Calculated properties

## Ni3Zn2O8 (space group P6_3mc, No. 186), neutral Zn vacancy (4-fold site), 26-atom supercell
LAK results
net spin moment of the cell: 2 μB
largest spin moment on one atom: 0.458 μB

## SiSn (space group Cm, No. 8), (010) face, 8.4 Å slab, dangling bonds saturated with H
AM05 results
electron affinity: 3.37 eV

## Bi2Se3 (bismuth triselenide), free-standing 2D crystal
PBE+D3(BJ) results
ionization energy: 5.91 eV

## TiTaSi2 (space group P-6m2, No. 187), neutral Ta vacancy, 36-atom supercell
DFT-PBE results
density of states within about 0.4 eV of the Fermi level: 0.567 states/eV per atom

## BaSrZr2O6 (space group Amm2)
rigid-ion Morse (force field) results
remark: doubtful
shear modulus (Hill average): 96.73 GPa
Young's modulus (Hill average): 241.5 GPa
highest zone-centre vibration of the computed cell: 896.0 cm⁻¹
Poisson's ratio (Hill average): 0.248
longitudinal speed of sound in a polycrystal: 7.096 km/s
transverse speed of sound in a polycrystal: 4.106 km/s

## CuPt-ordered InAlP2
PBE+D3(BJ) results
calculated smallest direct gap: 1.658 eV
observed: Al0.5In0.5P (alloy, F-43m): smallest direct gap = 2.69 eV (film, 5 K)

## Fe (elemental iron), slab cut parallel to the (111) plane, ≈8 Å thick, Fe → Ni substitution at the outermost Fe sites
PW91 results
density of states within about 0.2 eV of the Fermi level: 1.007 states/eV per atom
spin polarisation near the Fermi level: -34.42 %
largest spin moment on one atom: 2.717 μB

## epsilon-triiron nitride, neutral C at an interstitial site, 24-atom supercell
LAK results
density of states within about 0.4 eV of the Fermi level: 0.671 states/eV per atom
spin polarisation near the Fermi level: -17.20 %
net spin moment of the cell: 43.35 μB
largest spin moment on one atom: 2.695 μB

## galena (PbS) (space group Fm-3m), (110) surface, 8.3 Å film
DFT-PBEsol results
electron affinity: 3.39 eV
observed: PbS (Fm-3m): electron affinity = 4.6 eV (300 K)

## HfNb2TiC4 (space group C2/m, No. 12), (010) face, 6.3 Å thick layer
DFT (r2SCAN) results
calculated band gap: 0.00 eV

## zinc-blende cadmium(II) selenide, (110) face, 4.4 Å thick layer
DFT (LDA) results
ionization energy: 5.95 eV
observed: CdSe (phase not stated): ionisation energy = 6.62 eV (single crystal, (110) face, 1x1 surface)

## TiIrO4 (space group Cmmm)
DFT-PBE results
density of states within about 0.2 eV of the Fermi level: 0.376 states/eV per atom

## Pb3Sn2Se4S (space group Cm)
DFT (r2SCAN) results
energy of mixing from Pb3Sn2S5 and Pb3Sn2Se5 in the C2/m structure: 2.232 meV/atom

## Ta6B4AlSi (space group C2/m)
DFT (LDA) results
density: 12.12 g/cm³
mean distance to the nearest neighbour: 2.301 Å
lattice constant a: 19.14 Å
lattice constant b: 3.199 Å
lattice constant c: 5.528 Å
β of the conventional cell: 106.6 °

## Ga2AlN3 (space group Imm2, No. 44), neutral Ga vacancy, 30-atom simulation cell, with respect to the elemental phases
DFT-PBE results
remark: doubtful: it includes the strain energy of another functional's geometry
formation energy: 6.88 eV

## CuSn4 (space group Ccce, No. 68)
DFT-PBEsol results
remark: doubtful: it includes the strain energy of another functional's geometry
formation energy: 0.02 eV/atom